Computed values

## PtCu3 (Pm-3m)
PW91 results
lowest zone-centre optic mode frequency (negative when imaginary): 132.1 cm-1

## MgO₂Zn (P3m1, trigonal)
PBE+D3(BJ) results
remark: without LO-TO splitting
highest phonon wavenumber at q = 0 (without LO–TO splitting): 533 cm-1

## Mg3Zn2S5 (Immm)
GGA-PBEsol results
atomic volume: 16.8 Å³ per atom

## CdMg₂O₆Zn₃ (Cm, monoclinic)
GGA-PBEsol results
remark: without LO-TO splitting
highest phonon wavenumber at q = 0 (without LO–TO splitting): 577 cm-1

## CrPtS₄ (P2/m, monoclinic), +1.5% uniaxial strain along [001]
GGA-PBE results
net magnetization: 0.41 μ_B/atom

## TiW (Cmmm), +2% biaxial strain in the (001) plane, other dimensions held
PET-OMat-S (machine-learned potential) results
strain energy: 16.39 meV atom⁻¹
average in-plane normal stress (+ tensile, − compressive): 7.853 GPa

## PtNi7Ge7Si (Cm), +1.6% biaxial strain in the (001) plane
GGA-PBEsol results
DOS near EF (about ±0.4 eV): 0.331 states/eV per atom
average in-plane normal stress (+ tensile, − compressive): 2.613 GPa

## C₂N₂NbTaW₂ (Pmm2, orthorhombic)
r²SCAN results
atomic volume: 10.7 Å³ per atom

## NiRb₂Te₂ (Immm, orthorhombic), +2% uniaxial strain along [010], other dimensions held
GGA-PBE results
remark: without LO-TO splitting
highest phonon wavenumber at q = 0 (without LO–TO splitting): 226 cm-1

## Mn2GaAlSn2 (P4mm), spins alternating (110) planes
GGA-PBE results
crystal density: 6.837 g/cm³
nearest-neighbor distance averaged over all atoms: 2.653 angstrom

## Co2NiAg (P3m1), +1% uniaxial strain along [0001], other dimensions held
GGA-PBEsol results
DOS near EF (about ±0.2 eV): 1.078 states/eV per atom
spin polarization near EF: -69.62 %
maximum site-projected spin moment: 1.687 μB
strain energy: 1.060 meV atom⁻¹
tension-positive uniaxial stress: 2.855 GPa

## Ta2VMoP4 (Pm)
GGA-PBE results
crystal density: 8.625 g/cm³
nearest-neighbor distance averaged over all atoms: 2.450 angstrom
lattice constant a: 5.802 angstrom
lattice constant b: 3.311 angstrom
lattice parameter c: 6.340 angstrom
angle between the a and c axes of the conventional cell: 90.02 degrees

## cinnabar-type cadmium telluride
LDA results
G_VRH: 16.29 GPa
Hill-averaged Young's modulus: 39.67 GPa
C11: 41.10 GPa
C12: 4.17 GPa
C13: 16.61 GPa
C33: 66.92 GPa
lab value: CdTe (F-43m): shear modulus 13.9 GPa (polycrystal); CdTe (cubic, F-43m): Young's modulus 36.52 GPa

## O₆PbRu₂Sr (Pmn2₁, orthorhombic)
HSE06 results
computed energy gap: 0.00 eV

## lithium iron nitride (Li₃FeN₂) (Ibam, orthorhombic), +2.4% uniaxial strain along [010]
GGA-PBEsol results
distance from N to its farthest first-shell neighbor: 2.165 angstrom
average strain perpendicular to the loading direction: -0.161 %

## Mn₂SeTe (P6̄m2, hexagonal)
optB88-vdW results
remark: doubtful
DOS near EF (about ±0.2 eV): 0.116 states/eV per atom

## InGaPSb (R3m), +3% uniaxial strain along [11-20], other dimensions held
GGA-PBEsol results
nearest-neighbor distance averaged over all atoms: 2.562 angstrom
minimum first-shell distance around Ga: 2.518 angstrom
distance from Ga to its farthest first-shell neighbor: 2.663 angstrom

## LaO₆Sc₂Ti (I4̄2m, tetragonal)
MACE-MPA-0 (machine-learned potential) results
atomic volume: 12.3 Å³ per atom

## HfNb2N3 (I4/mmm), +2% uniaxial strain along [001]
rSCAN results
computed energy gap: 0.00 eV

## cubic cesium lead tribromide (Pm3̄m, cubic), +1% uniaxial strain along [110]
CHGNet 0.3.0 (machine-learned potential) results
atomic volume: 43.8 Å³ per atom
lab value: unstrained CsPbBr3 (Pm-3m): volume 40.45 Å³/atom (diffraction)

## Al₅As₂InSb₄ (P3m1, trigonal)
PET-MAD-S 1.6 (machine-learned potential) results
ΔEf: -0.33 eV/atom

## HZO (HfZrO₄) (Pmmn, orthorhombic)
GGA-PBEsol results
remark: doubtful
mh* (harmonic average over directions): 1.679 mₑ

## beta-quartz GeO2 (P6222), at 9 GPa
LDA results
atomic volume: 14.5 Å³ per atom
lab value: GeO2 (P42/mnm) at ambient pressure: volume 9.23 Å³/atom (diffraction)

## ClFSn (P4/nmm, tetragonal)
GGA-PBEsol results
lowest zone-centre optic mode frequency (negative when imaginary): -55.34 cm-1

## Eu2SrIrO6 (Fm-3m)
MACE-MPA-0 (machine-learned potential) results
lowest zone-centre optic mode frequency (negative when imaginary): -239.1 cm-1

## ε-tricopper antimonide
MACE-MPA-0 (machine-learned potential) results
atomic volume: 15.0 Å³ per atom

## AlAs₂In₂Sb (Imm2, orthorhombic), +1% uniaxial strain along [001]
LDA results
distance from As to its farthest first-shell neighbor: 2.631 angstrom
average strain perpendicular to the loading direction: -0.331 %

## Ge₂SSe (P4/mmm, tetragonal)
PET-OMAD-S (machine-learned potential) results
G_VRH: 34.93 GPa
Hill-averaged Young's modulus: 88.88 GPa
C11: 110.5 GPa
C12: 72.09 GPa
C13: 12.57 GPa
C33: 169.9 GPa

## lanthanum lutetium oxide (LaLuO₃) (P3m1, trigonal)
SevenNet-l3i5 (machine-learned potential) results
ΔEf: -3.47 eV/atom

## Hf₃N₅V₂ (R3̄m, rhombohedral), +1% biaxial strain in the (0001) plane
MS2 results
DOS near EF (about ±0.2 eV): 0.495 states/eV per atom

## CdS₅Sn₄ (I4/mmm, tetragonal), +0.75% biaxial strain in the (001) plane
vdW-DF-C09 results
atomic volume: 24.0 Å³ per atom

## Ge₃Se₄Sn (Pm, monoclinic), +3% biaxial strain in the (001) plane
LDA results
electron effective mass m*: 0.27 mₑ